Simulation summary

r2SCAN+rVV10 predicts that kullerudite (NiSe2) has a mean atomic volume of 18 Å³/atom. Experiment gives NiSe2 (Pa-3) a volume of 17.67 Å³/atom (diffraction).
r2SCAN predicts that RbV12S4 [Cmmm] has a crystal density of 4.96 g/cm^3, a cohesive energy Ec of 4.62 eV/atom and a density of states at the Fermi level of 0.846 per eV per atom.
r2SCAN, from the Fermi surface predicts that Cr3SnC6SbTe2 [P3m1] has a direction-averaged plasma frequency of 2.92 eV.
r2SCAN predicts that Hf5NbC6 [P-3m1] has a magnetization M of 0.0 μB/atom.
the study of doping limits (r2SCAN, against HSE06's band edges) gives SrInBS4 [I222] a p-type doping limit relative to the valence band maximum of 0.97 eV, an upper limit of the Fermi level under n-type doping, measured down from the CBM of 1.17 eV and a higher of the two doping limits, each measured into the gap from its band edge of 1.17 eV.
r2SCAN predicts that the (0001) surface of Sc3Zr3In2 [R-3m] has an E_surf of 1.4 J m-2.
r2SCAN predicts that the (301) surface of Ti4WGe3 [I4/mcm] has an E_surf of 2.1 J m-2.
RPBE predicts that the (001) surface of Ca2La4CoGe5 [P21/m] (remark: on (001), next to Ca, Co and La) has an E_ads(dissociated N2, adjacent fragments, RPBE) of -2.22 eV.
DD-r2SCANH with spin-orbit coupling predicts that Cr2HfO8 [P-3m1] has a DD-r2SCANH minimum direct gap minus fundamental gap of 0.09 eV.
r2SCAN+rVV10 gives RuP2O6 [C2/c] a K0 of 83 GPa.
HSE06 gives ScGa15O24 [R3] a magnetization M of 0.0 μB/atom.
r2SCAN+D4 predicts that Sc4Se3SCl4 [Pm] has a ΔHf of -2.2 eV/atom.
r2SCAN gives Zn2(NH2)F3 [Cmcm] a crystal density of 3.35 g/cm^3, an energy above the lowest-energy combination of other phases of 64 meV per atom and a cohesive energy Ec of 3.45 eV/atom.
r2SCAN gives Sc3Pd20Ge6 [Fm-3m] a crystal density of 9.70 g/cm^3, an energy above the lowest-energy combination of other phases of 72 meV per atom, a cohesive energy Ec of 4.66 eV/atom and a density of states at the Fermi level of 0.41 per eV per atom.
r2SCAN+U+rVV10 predicts that Ni(NO3)2 [R-3] (remark: the magnetic order is undecided) has a maximum local magnetic moment of 1.70 μB, a net magnetization of 0.25 T and an energetic preference for ferromagnetism over the lowest-lying alternative ordering of 0.0 meV per magnetic atom.
HSE06+D3 gives ScClF2 [Cmcm] a mean atomic volume of 19 Å³/atom.
r2SCAN predicts that Sc5Zr3N8 [R-3m] has a mean atomic volume of 12 Å³/atom.
r2SCAN gives the (0001) surface of LiPtSb2 [P-3m1] a work function Φ of 3.0 eV.
RPBE gives the (111) surface of Fe6Sn23 [Fm-3m] a DFT (RPBE) adsorption energy for H* of 0.05 eV, an adsorption energy of OH calculated with the RPBE functional of 0.28 eV and a difference in adsorption energy (H minus OH) calculated with the RPBE functional of -0.24 eV.
r2SCAN gives Nb12TlInSi4C6 [P-6] a ΔHf of -0.5 eV/atom.
evGW0 from r2SCAN predicts that (NO)2(S2O7) [C2/c] has a lowest direct quasiparticle bandgap at the evGW₀ level of 5.07 eV.
r2SCANh predicts that Hg5Cd11P32 [P1] has a magnetization M of 0.0 μB/atom.
PBEsol gives hydrogen at an interstitial site in Sc3V7C8 [I4/m] a binding energy Eb of one inserted H atom of 1.35 eV, an excess volume of the cell with one added H atom over the pristine cell of -0.2 Å³ and a Δμ_tot of the cell upon incorporation of a single H atom of 0.00 μB.
r2SCAN gives Cs2As3 [Fddd] a computed electronic band gap of 1.1 eV.